DFT-r2SCAN run on Pd3Ge (palladium germanide) [Pmmn, No. 59] finished: near-Fermi-level density of states (DOS, window half-width ≈ 0.4 eV) = 0.433 states/eV per atom
SevenNet-0 (machine-learned potential) run on Ga3In5P4As4 [Cm, No. 8], +1% (010) biaxial strain finished: E(ε) − E(0) = 1.533 meV per atom, average in-plane stress (σxx + σyy)/2 (tensile > 0) = 0.956 GPa
r2SCAN+rVV10 run on MnRuBr6 (manganese ruthenium bromide) [C2/m, No. 12], -2.4% (010) biaxial strain finished: net magnetic moment μ = 0.8 μB per atom
DFT-HSE06 run on LuScSi2 [Amm2] finished: incompressibility = 104 GPa
DFT-HSE06 run on CuInHf2O6 (copper indium hafnium oxide) [R3, No. 146] finished: theoretical electronic band gap = 2.9 eV
RPA@PBEsol run on Ni3Fe intermetallic [I4/mmm, No. 139] (remark: doubtful: it includes the strain energy of another functional's geometry) finished: heat of formation = -0.1 eV atom⁻¹
DFT-PBEsol run on Ga2SbB2As5 [Imm2, No. 44] finished: atomic volume = 19 Å3/atom
vdW-DF-cx run on β-Y2Si2O7 [C2/m], at 3 GPa (remark: doubtful) finished: direction-averaged hole mass mh (harmonic mean) = 2.207 m₀
DFT-r2SCAN run on Pd4Ni intermetallic [I4/mmm, No. 139] finished: near-Fermi-level density of states (DOS, window half-width ≈ 0.2 eV) = 0.996 states/eV per atom, spin polarisation in the vicinity of the Fermi level = -53.74 %, largest local magnetic moment (spin contribution) = 1.097 μB
DFT-PBEsol run on PbRu2S6 (lead ruthenium sulfide) [P-31m, No. 162], at 6 GPa finished: atomic volume = 17 Å3/atom
r2SCAN+D3(BJ) run on GeAsSe [Pnna, No. 52] finished: atomic volume = 26 Å3/atom; vs measured: volume = 24.94 Å³/atom (diffraction)
DFT-HSE06 run on La2ZnPtO6 (lanthanum zinc platinum oxide) [R-3, No. 148] finished: theoretical electronic band gap = 3.5 eV
DFT-PBEsol run on InBPSb [P3m1] finished: lowest zone-center optical phonon frequency (negative if imaginary) = 54.17 cm-1
DFT-PBEsol run on Sc4AsTe4 [I4/m, No. 87] finished: atomic volume = 26 Å3/atom
PET-OMat-S (machine-learned potential) run on Nb10Si7 (niobium silicide) [P-31m, No. 162] finished: atomic volume = 16 Å3/atom
DFT-r2SCAN run on Cd7MgS5Se3 [P3m1, No. 156] finished: heat of formation = -0.9 eV atom⁻¹